First-principles data

Pr2Te4O11 (space group C2/c), structure from r2SCAN relaxation; G0W0@PBE (remark: 4f levels left out); calculated least direct gap 5.30 eV
cubic perovskite strontium titanate; r²SCAN+rVV10; volume 11.8 Å³/atom [lab value: volume = 11.85 Å³/atom (diffraction)]
scheelite-type BaWO4 (space group I41/a); HSEsol; electronic permittivity 3.23
CsSbS2 (space group P21/c); r²SCAN+D3; formation energy -0.89 eV/atom
Pd2HfIn (space group Fm-3m); revTPSS; formation energy -0.73 eV/atom
B1 cesium fluoride; HSEsol; isotropic shear modulus 11.0 GPa; isotropic Young's modulus 29.1 GPa; isotropic Poisson's ratio 0.317; elastic constant C11 50.4 GPa; elastic constant C12 14.4 GPa; elastic constant C13 14.4 GPa [lab value: shear modulus = 9.61 GPa (NaCl structure, polycrystal, 298 K, Voigt-Reuss-Hill average of single-crystal constants, from single-crystal elastic constants), Young's modulus = 25.41 GPa (NaCl structure, polycrystal, 298 K, Voigt-Reuss-Hill average of single-crystal constants, from single-crystal elastic constants), Poisson's ratio = 0.318 (Voigt-Reuss-Hill average of Haussühl's measured elastic constants), C11 = 44.06 GPa (NaCl structure), C12 = 13.8 GPa (NaCl structure)]
half-Heusler MnPtSn (space group F-43m); HSE; lattice constant a 6.254 Å [lab value: a = 6.263 Å (diffraction)]
CrSb2 (space group Pnnm); LAK; calculated band gap 0.00 eV [lab value: band gap = 0.07 eV (marcasite)]
pyrite-type manganese ditelluride; GGA-PBEsol; spin moment of Mn 2.24 μB [lab value: ordered moment = 4.28 μB (for Mn, 4 K, neutron diffraction)]
Cr3Ir (space group Pm-3n); SCAN; formation energy -0.10 eV/atom
ScSI (space group Pmmn); BEEF-vdW; lattice constant a 3.954 Å; lattice constant b 5.103 Å; lattice constant c 9.601 Å
EuIrGe3 (space group I4mm); optB88-vdW; spin moment of Eu 6.71 μB
hexagonal Mn5Si3 (space group P63/mcm); BLYP; spin moment of Mn 2.74 μB [lab value: ordered moment = 2.3 μB (for Mn, the largest of the sites' moments)]
inverse spinel magnesium indium sulfide (space group Imma), structure from r2SCAN relaxation; an optimally tuned hybrid with spin-orbit coupling; calculated least direct gap 2.43 eV
alpha-dibismuth trimolybdenum dodecaoxide; HSE06, corrected for spin-orbit coupling; calculated least direct gap 3.75 eV [lab value: band gap = 2.88 eV]
Cs2AgF4 (space group Cmce); HSEsol; formation energy -2.17 eV/atom
chalcopyrite manganese germanium diarsenide; vdW-DF-cx; formation energy 0.07 eV/atom
rock-salt ThN (space group Fm-3m); GGA-PBE; volume 17.3 Å³/atom [lab value: volume = 17.01 Å³/atom (diffraction)]
calcite-type magnesium carbonate; PET-OMATPES (a learned potential that was trained on r²SCAN), at its own relaxed structure and not DFT's; volume 9.3 Å³/atom [lab value: volume = 9.31 Å³/atom (297 K, diffraction)]
DyCuGe (space group P63mc); optB88-vdW; lattice constant a 4.252 Å; lattice constant c 7.236 Å [lab value: a = 4.231, c = 7.179 Å (polycrystal, 300 K, powder XRD)]
AlB2-type chromium diboride; B3LYP; isotropic shear modulus 190 GPa; isotropic Young's modulus 444 GPa; isotropic Poisson's ratio 0.169; elastic constant C11 616 GPa; elastic constant C12 104 GPa; elastic constant C13 65.4 GPa [lab value: shear modulus = 175 GPa (single crystal, 300 K, rectangular parallelepiped resonance), Young's modulus = 540 GPa, Poisson's ratio = 0.206 (single crystal, 300 K, rectangular parallelepiped resonance), C11 = 583.7 GPa (single crystal, 300 K, rectangular parallelepiped resonance), C12 = 117.3 GPa (single crystal, 300 K, rectangular parallelepiped resonance), C13 = 119.7 GPa (single crystal, 300 K, rectangular parallelepiped resonance)]
tetragonal perovskite lead titanate; LDA; volume 12.1 Å³/atom [lab value: volume = 12.68 Å³/atom (298 K, diffraction)]
ilmenite NiTiO3 (space group R-3); revPBE; static dielectric constant 24.1 [lab value: static permittivity = 14.83 (powder, 0 K, capacitance at 1 kHz)]
Lu2O3 (lutetium oxide) (space group Ia-3); revPBE+D3; volume 14.0 Å³/atom [lab value: volume = 14.04 Å³/atom (diffraction)]
KGaSnSe4 (space group I222), on the r2SCAN+rVV10 structure; QSGW; calculated least direct gap 3.88 eV [lab value: KGaSnSe4 (γ, cubic, Pa-3): band gap = 2.1 eV]
GdFeO3-type YTiO3; PBE0; highest phonon at Γ with LO-TO splitting 697 cm⁻¹
baddeleyite (zirconia); r²SCAN+D3; lattice constant a 5.132 Å; lattice constant b 5.226 Å; lattice constant c 5.298 Å; cell angle β 99.24 degrees [lab value: a = 5.148, b = 5.203, c = 5.316 Å (on the paper's own axes)]
B1 gadolinium nitride; rVV10; spin moment of Gd 6.86 μB [lab value: GdN (Fm-3m): ordered moment = 7 μB (film, 79.4 nm, for Gd, SQUID saturation magnetisation)]
CaCl2-type CaBr2 (space group Pnnm); optB88-vdW; volume 32.3 Å³/atom [lab value: volume = 32.74 Å³/atom (diffraction)]
EuF2 (europium(II) fluoride) (space group Fm-3m); r²SCAN0; formation energy -4.21 eV/atom [lab value: formation enthalpy = -1188 kJ/mol (298 K, Knudsen effusion with gas dissociation energy)]
Cu2O(SO4) (copper oxysulfate) (space group C2/m); LAK; volume 12.2 Å³/atom [lab value: volume = 11.94 Å³/atom (diffraction)]
U3Si (triuranium silicide) (space group I4/mcm); OFR2; lattice constant a 5.928 Å; lattice constant c 8.465 Å [lab value: a = 6.029, c = 8.697 Å (U3Si type, body-centered tetragonal)]